DFT results

Experimentally, CuAlO2 (R-3m) has a density of 5.104 g/cm³ (rhombohedral, X-ray). r2SCAN+U gives 3R-cuprous aluminate a D_calc of 5.12 g/cm³ and a decomposition energy (negative if stable) of -43 meV/atom.

r2SCAN+U predicts that FeAlTiO₅ in Cmc2₁, orthorhombic has a formation energy per atom of -2.8 eV atom⁻¹.

DFT (r2SCAN) predicts that the (110) surface of GdCuAl3 in I4mm has a work function φ of 4.1 eV.

DFT (r2SCAN) predicts that the (103) surface of TbMn2Ge2 in I4/mmm has a surface energy γ of 1.0 J/m^2.

r2SCAN+rVV10 gives SnTa₂Se₄ in Imm2, orthorhombic a bulk modulus K of 52 GPa.

r2SCAN, initial state alone predicts that La2Zn3Ge6 in Cmcm (element: Zn) has a mean Zn 2p3/2 core-electron binding energy (CEBE) neglecting final-state effects of 1021.87 eV and an initial-state ΔEB of Zn 2p3/2 (max − min over sites) of 0.02 eV.

Experimentally, BaTeO4 (P21/c) has a volume of 16.71 Å³/atom (295 K, diffraction). DFT (r2SCAN) predicts that barium tellurate (BaTeO₄) in P2₁/c, monoclinic (no spin) has a mean atomic volume of 17 Å^3/atom.

hybrid DFT (HSE06) gives SrNb2O3(PO4)2 in R-3c a calculated min. direct gap of 3.95 eV, a D_calc of 3.97 g/cm³ and a decomposition energy (negative if stable) of 24 meV/atom.

r2SCAN+rVV10 gives SrSc₂S₄ in Pnma, orthorhombic a formation energy per atom of -2.3 eV atom⁻¹.

hybrid DFT (HSE06) gives MnTi₂S₆ in P-3m1, trigonal a D_calc of 2.89 g/cm³ and a decomposition energy (negative if stable) of 79 meV/atom.

r2SCAN+rVV10 predicts that Ca₂P₂Se₆ in R-3, rhombohedral has a shear modulus G of 14 GPa and a Young's modulus of 36 GPa.

r2SCAN+rVV10 gives Ge2Te3 in P-1 a formation energy per atom of 0.0 eV atom⁻¹.

DFT (r2SCAN) gives a (0001)-oriented ErCuSe₂ surface in P3m1, trigonal (remark: may be polar) a surface energy γ of 0.5 J/m^2.

isotropic Eliashberg theory in r2SCAN predicts that Ti₄CN₃ in R-3m, rhombohedral has an isotropic Eliashberg Tc of 5.9 K.

Experiment gives YAl3(BO3)4 (R32) a density of 3.72 g/cm³ (huntite type, single crystal). DFT (r2SCAN) gives huntite-type YAB a D_calc of 3.74 g/cm³, a decomposition energy (negative if stable) of -19 meV/atom and a crystal binding energy relative to isolated atoms of 6.77 eV atom⁻¹.

r2SCAN+rVV10 predicts that Nb₃Al₂ in P4/mbm, tetragonal has a D_calc of 6.50 g/cm³, a decomposition energy (negative if stable) of 39 meV/atom, a crystal binding energy relative to isolated atoms of 5.89 eV atom⁻¹ and a density of states at the Fermi level of 0.36 per eV per atom.